We ran BEEF-vdW on Pd₂Cu₇ (P3̄1m, No. 162) and found that its DOS within ~0.2 eV of E_F is 0.351 states/eV per atom.

When the (110) face of ordered Sr₀.₅Ca₂.₅Zn₂ (P4/mmm, No. 123) (7.8 Å film) is calculated with HSE, the DOS within ~0.2 eV of E_F is 0.716 states/eV per atom.

We ran HSE on the (100) face of Hf₂PtGa₂ (C2/m, No. 12) (9.0 Å film) and found that its DOS within ~0.2 eV of E_F is 0.519 states/eV per atom.

When a (101̄0)-cut slab of VMoSi (about 12 Å thick (on the ordered crystal's own axes)) is calculated with HSE12, the DOS within ~0.2 eV of E_F is 0.419 states/eV per atom.

When the (110) face of CaLa₂Ni₄Ga₂ (C2/m, No. 12) (7.6 Å film) is calculated with MS-B86bl, the DOS within ~0.2 eV of E_F is 0.615 states/eV per atom.

We ran mBEEF on the (100) face of TaNiP (Pnma, No. 62) (12.1 Å film) and found that its DOS within ~0.2 eV of E_F is 0.553 states/eV per atom.

When the (100) face of Cs₄PtO₄ (I4/m, No. 87) (8.5 Å film) is calculated with GGA-PBEsol, the DOS within ~0.2 eV of E_F is 1.405 states/eV per atom.

We ran optB88-vdW on the (001) face of IrRh₂ (I4₁/amd, No. 141) (17.1 Å film) and found that its DOS within ~0.2 eV of E_F is 1.360 states/eV per atom.

We ran HISS on the (001) face of Ta₄Pd (Fmmm, No. 69) (11.1 Å film) and found that its DOS within ~0.2 eV of E_F is 0.812 states/eV per atom.

We ran r²SCAN on the (001) face of ZrPdSb (Pnma, No. 62) (11.9 Å film) and found that its DOS within ~0.2 eV of E_F is 0.599 states/eV per atom.

When the (001) face of PdCu₂ (I4/mmm, No. 139) (8.9 Å film) is calculated with GGA-PBEsol, the DOS within ~0.2 eV of E_F is 0.344 states/eV per atom.

When Cr₃C₂ (R3̄c, No. 167) is calculated with r²SCAN, the DOS within ~0.2 eV of E_F is 1.164 states/eV per atom, the Hill shear modulus is 75.70 GPa, the aggregate Young's modulus Y (VRH) is 209.6 GPa, the C11 is 432.7 GPa, the C12 is 212.4 GPa and the C13 is 251.9 GPa. In the lab, Cr3C2 (Pnma) shows a shear modulus of 182 GPa (polycrystal, ultrasonic interferometry). In the lab, Cr3C2 (orthorhombic, Pnma) shows a Young's modulus of 373 GPa (ceramic).

We ran HSE on a (101) film of Y5RuAg4 (about 10 Å thick (on the ordered crystal's own axes), with Zn for the outermost Ag) and found that its DOS within ~0.2 eV of E_F is 0.560 states/eV per atom.

We ran GGA-PBEsol on AgZn₄ (I4/m, No. 87) and found that its DOS within ~0.2 eV of E_F is 0.281 states/eV per atom.

We ran r²SCAN on the (010) face of PtCu₂Al (C2/m, No. 12) (8.3 Å film) (remark: doubtful) and found that its DOS within ~0.2 eV of E_F is 0.367 states/eV per atom.

When the (0001) surface of Sc4Pd2Al (R-3m) (7.3 Å film) is calculated with rev-vdW-DF2, the DOS within ~0.2 eV of E_F is 0.860 states/eV per atom.

When the (010) face of Ti₂TaAl₃ (Cmmm, No. 65) (17.8 Å film) is calculated with LDA, the DOS within ~0.2 eV of E_F is 0.758 states/eV per atom.

When the (0001) face of YZr₃ (P6₃/mmc, No. 194) (10.4 Å film) is calculated with r²SCAN, the DOS within ~0.2 eV of E_F is 1.210 states/eV per atom.

We ran HSEsol on the (001) surface of RhSb (Pnma) (12.6 Å film) and found that its DOS within ~0.2 eV of E_F is 0.289 states/eV per atom.

We ran GGA-PBEsol on La₂PdGa (P4/mmm, No. 123) (remark: doubtful) and found that its DOS within ~0.2 eV of E_F is 0.659 states/eV per atom.

We ran r²SCAN on ordered Ta₀.₁₂₅Nb₀.₈₇₅ (I4/mmm, No. 139) and found that its DOS within ~0.2 eV of E_F is 1.449 states/eV per atom.

We ran LDA on the (010) face of Hf₂ZrTiN₂ (Amm2, No. 38) (3.7 Å film) and found that its DOS within ~0.2 eV of E_F is 0.876 states/eV per atom.

When the (0001) face of Au₃Sb₂ (P3̄m1, No. 164) (8.2 Å film) is calculated with PBEsol+D3(BJ), the DOS within ~0.2 eV of E_F is 0.450 states/eV per atom.

When the (001) face of YCo₄Sn₂Ge₄ (I4̄2m, No. 121) (12.5 Å film) is calculated with r²SCAN (remark: doubtful: the average over energy may be far from the value at the Fermi level itself, and can even change the other way), the DOS within ~0.2 eV of E_F is 0.603 states/eV per atom.

When the (0001) face of CoNi₂Cu₂ (P3̄m1, No. 164) (10.2 Å film) is calculated with GGA-PBEsol, the DOS within ~0.2 eV of E_F is 0.959 states/eV per atom, the spin polarization near the Fermi level is -61.74 % and the maximum atom-resolved spin moment is 1.719 μB.

We ran AM05 on the (101̄1) face of Ti₂Au₂C (R3̄m, No. 166) (5.2 Å film) and found that its DOS within ~0.2 eV of E_F is 0.467 states/eV per atom.

We ran r²SCAN on the (101) face of HfTi₂Al₄ (I4/mmm, No. 139) (12.4 Å film) and found that its DOS within ~0.2 eV of E_F is 0.818 states/eV per atom.

When the (111) surface of RhNi3 (Pm-3m) (8.2 Å film) is calculated with HSE (remark: doubtful), the DOS within ~0.2 eV of E_F is 0.272 states/eV per atom.

We ran HSE on the (100) surface of La2Ni2Sn (P4/mbm) (7.5 Å film) (remark: doubtful) and found that its DOS within ~0.2 eV of E_F is 0.557 states/eV per atom.

We ran SG4 on the (101) face of TaW₄Mo₅ (P4/mmm, No. 123) (12.4 Å film) (remark: doubtful) and found that its DOS within ~0.2 eV of E_F is 0.694 states/eV per atom.

When the (100) face of ScAlGe (P4/nmm, No. 129) (7.7 Å film) is calculated with r²SCAN, the DOS within ~0.2 eV of E_F is 0.567 states/eV per atom.

We ran LDA on Zr₈Cu (I4/mmm, No. 139) and found that its DOS within ~0.2 eV of E_F is 1.333 states/eV per atom.